- triclinic Sc2AsPSe6Te2 in #1: vdW-DF-cx theoretical band gap 0.43 eV
- hexagonal PbBaSe2 in #194: r²SCAN theoretical band gap 1.73 eV
- monoclinic Cd6Se4TeS in #8, on the lattice of Hg6Se4TeS: HSE06 theoretical band gap 1.16 eV
- trigonal Mg3HgSe3Te in #156, -1.2% biaxial strain in the (11-20) plane: HSE06 theoretical band gap 1.30 eV
- PbSe2 in Pa-3, +2.4% biaxial strain in the (111) plane: HSE06 theoretical band gap 0.96 eV
- cubic magnesium telluride (MgTe) in #216, +2% uniaxial strain along [001]: HSE06 theoretical band gap 3.20 eV [experiment: unstrained MgTe (F-43m): band gap = 3.5 eV (quoted in the Experimental column of Table 1)]
- orthorhombic hafnium(IV) oxide (HfO2) in #31, +2.25% shear strain between [100] and [010]: evGW0@PBEsol theoretical band gap 5.81 eV [experiment: unstrained HfO2 (phase not stated): band gap = 6.0 eV]
- monoclinic AlScCl6 in #5: TASK theoretical band gap 4.89 eV
- orthorhombic Ru2NbCN2 in #38: HSE06 theoretical band gap 0.00 eV
- monoclinic Sn5PbTe6 in #12: mBJ theoretical band gap 0.39 eV
- hexagonal In3Co2Ta3 in #189: PBEsol+DMFT theoretical band gap 0.00 eV
- ZrTa2C3 in Immm: LDA theoretical band gap 0.00 eV
- orthorhombic Sc2Se2Te in #71: LDA theoretical band gap 0.59 eV
- TeO3 in R-3c: r2SCAN+D4 theoretical band gap 1.94 eV [experiment: band gap = 3.25 eV (VF3-type rhombohedral (phase I, beta-TeO3), powder)]
- monoclinic Ga2Cu2SeSTe2 in #5: r²SCAN theoretical band gap 0.61 eV
- hexagonal MoTaC2 in #174, on the lattice of TaNbC2: HISS theoretical band gap 0.00 eV
- trigonal Al2NiPt3Y2 in #156: LDA theoretical band gap 0.00 eV
- tetragonal indium(II) oxide (InO) in #139: LDA theoretical band gap 0.69 eV
- TaPtGa in P63/mmc: HSE06 theoretical band gap 0.00 eV
- trigonal Mn2DyO6 in #162: HSE06 (remark: not the ground state; doubtful: the cell isn't fully relaxed) theoretical band gap 1.29 eV
- orthorhombic SiSSe in #24: HSE06 theoretical band gap 3.60 eV
- monoclinic ethenetetracarbonitrile (C6N4) in #14, at 1 GPa: rVV10 theoretical band gap 1.88 eV
- tetragonal Co2YP2 in #139: PBEsol theoretical band gap 0.00 eV
- SrPdH6 in R-3m, -1.5% uniaxial strain along [0001]: HSE06 theoretical band gap 2.73 eV